Computed values

| compound | space group | system | theory | remark | result | lab value |
|---|---|---|---|---|---|---|
| Nb2VN3 | Immm | at 1.5 GPa | BLYP | - | average DOS within approximately ±0.2 eV of the Fermi level 0.594 states/eV per atom; spin polarization P close to the Fermi level 37.21 %; maximum atom-resolved spin moment 1.587 μ_B | - |
| W<sub>3</sub>VSi<sub>5</sub> | Imm2 | - | GGA-PBE | - | average DOS within approximately ±0.2 eV of the Fermi level 0.479 states/eV per atom; spin polarization P close to the Fermi level 44.81 %; maximum atom-resolved spin moment 0.834 μ_B | - |
| Sr<sub>2</sub>ZrNbO<sub>6</sub> | I4/m | -1.2% biaxial strain in the (100) plane | LDA | - | average DOS within approximately ±0.2 eV of the Fermi level 0.218 states/eV per atom; energy difference ΔE with respect to the unstrained lattice 4.126 meV per atom; mean biaxial stress (tension positive) -4.331 GPa | - |
| Ag<sub>5</sub>CuGe<sub>2</sub> | Pm | on the lattice of Ag5CuSn2 | LAK | doubtful: the k-mesh, or the interpolation on it, may be too coarse | average DOS within approximately ±0.2 eV of the Fermi level 0.279 states/eV per atom | - |
| Ga2SSeTe | - | sheet | WC | - | average DOS within approximately ±0.2 eV of the Fermi level 0.252 states/eV per atom | - |
| BaSrZrNbO<sub>6</sub> | P4mm | -1.2% biaxial strain in the (100) plane | LDA | - | average DOS within approximately ±0.2 eV of the Fermi level 0.212 states/eV per atom | - |
| cubic cobalt hexafluorozirconate | - | - | LDA | doubtful: the run may have ended in a false, metastable or unconverged electronic or spin state | average DOS within approximately ±0.2 eV of the Fermi level 0.887 states/eV per atom | - |
| SnTe2 | P-3m1 | on the lattice of PtTe2 | LDA+SOC | - | average DOS within approximately ±0.2 eV of the Fermi level 0.405 states/eV per atom; average v<sub>F</sub> 11.47 10⁵ m/s | - |
| MnFeGe | P63/mmc | -0.5% biaxial strain in the (0001) plane | LAK | - | average DOS within approximately ±0.2 eV of the Fermi level 0.973 states/eV per atom; spin polarization P close to the Fermi level -67.49 %; maximum atom-resolved spin moment 3.311 μ_B | - |
| Ru<sub>2</sub>NiGe<sub>2</sub>Si | P3m1 | at 6 GPa | optB88-vdW | - | average DOS within approximately ±0.2 eV of the Fermi level 0.950 states/eV per atom | - |
| Co | Im-3m | - | r²SCAN | - | average DOS within approximately ±0.2 eV of the Fermi level 0.919 states/eV per atom; average v<sub>F</sub> 5.064 10⁵ m/s; spin polarization P close to the Fermi level -72.20 %; maximum atom-resolved spin moment 1.956 μ_B | Co (Im-3m): ordered moment = 1.7 μB (film, for Co) |
| IrPtSi<sub>2</sub> | Pmn2<sub>1</sub> | -0.75% uniaxial strain along [010] | r²SCAN | - | average DOS within approximately ±0.2 eV of the Fermi level 0.121 states/eV per atom | - |